Calculated properties

Crystal, Symmetry, System, Functional, Result, lab value
Pb₂AlNbO₆, "P4/mmm, no. 123", "(001) biaxial strain, ε = +1%", PBE, lattice constant a 4.024 Å; lattice constant c 7.826 Å; density 8.259 g/cm³; mean distance to the nearest neighbour 2.109 Å; shortest distance from Al to its first shell of neighbours 1.929 Å; longest distance from Al to its first shell of neighbours 2.012 Å, -
In₃Ga₃As₅Sb, "Cm, no. 8", -, PBE, lattice constant a 14.13 Å; lattice constant b 4.267 Å; lattice constant c 12.13 Å; density 5.265 g/cm³; mean distance to the nearest neighbour 2.574 Å; β of the conventional cell 115.1 °, -
NbMo₃N₄, "P-6m2, no. 187", -, PBE, lattice constant a 2.879 Å; lattice constant c 22.90 Å; density 8.823 g/cm³; mean distance to the nearest neighbour 2.189 Å; shortest distance from Mo to its first shell of neighbours 2.184 Å; longest distance from Mo to its first shell of neighbours 2.187 Å, -
SnGe₃O₈, "Immm, no. 71", +1.6% [010] uniaxial strain, PBEsol, lattice constant a 5.911 Å; lattice constant b 6.446 Å; lattice constant c 6.458 Å; density 6.271 g/cm³; mean distance to the nearest neighbour 1.905 Å; shortest distance from O to its first shell of neighbours 1.884 Å, -
CdZnSSe, "Pmm2, no. 25", -, PBEsol, lattice constant a 3.997 Å; lattice constant b 4.047 Å; lattice constant c 5.776 Å; density 5.133 g/cm³; mean distance to the nearest neighbour 2.417 Å, -
MnFePtNi, "Pmmm, no. 47", -, PBE, lattice constant a 3.659 Å; lattice constant b 3.776 Å; lattice constant c 3.794 Å; density 11.55 g/cm³; mean distance to the nearest neighbour 2.629 Å; shortest distance from Mn to its first shell of neighbours 2.629 Å, -
Li2ClBr, P3m1, -, PBEsol, lattice constant a 4.008 Å; lattice constant c 6.403 Å; density 2.409 g/cm³; mean distance to the nearest neighbour 2.390 Å; shortest distance from Cl to its first shell of neighbours 2.342 Å; longest distance from Cl to its first shell of neighbours 2.401 Å, -
Ca₃Cr₂O₇, "Cmc2₁, no. 36", -, PBE+U, lattice constant a 19.21 Å; lattice constant b 5.412 Å; lattice constant c 5.408 Å, -
CuPt-ordered InAlP₂, -, -, PBEsol, lattice constant a 4.010 Å; lattice constant c 19.66 Å; density 3.708 g/cm³; mean distance to the nearest neighbour 2.408 Å; shortest distance from In to its first shell of neighbours 2.500 Å; longest distance from In to its first shell of neighbours 2.546 Å, -
TlGaSeTe, "Fmmm, no. 69", -, PBE, lattice constant a 6.740 Å; lattice constant b 11.83 Å; lattice constant c 12.08 Å; density 6.626 g/cm³; mean distance to the nearest neighbour 2.751 Å; shortest distance from Tl to its first shell of neighbours 3.370 Å, -
Si₇Ge₄Sn₃, "Cm, no. 8", -, PBE, lattice constant a 17.90 Å; lattice constant b 4.094 Å; lattice constant c 10.04 Å; density 4.116 g/cm³; mean distance to the nearest neighbour 2.449 Å; β of the conventional cell 112.3 °, -
CaMg₂Bi₂, "P-3m1, no. 164", +1% [1-100] uniaxial strain, PBEsol, lattice constant a 4.767 Å; lattice constant c 7.574 Å; density 5.681 g/cm³; mean distance to the nearest neighbour 2.991 Å; shortest distance from Mg to its first shell of neighbours 2.920 Å; longest distance from Mg to its first shell of neighbours 2.972 Å, "unstrained CaMg2Bi2 (Al2CaSi2 type, P-3m1): density 5.8 g/cm³ (direct density measurement); unstrained CaMg2Bi2 (P-3m1): a = 4.724, c = 7.651 Å (173 K, diffraction)"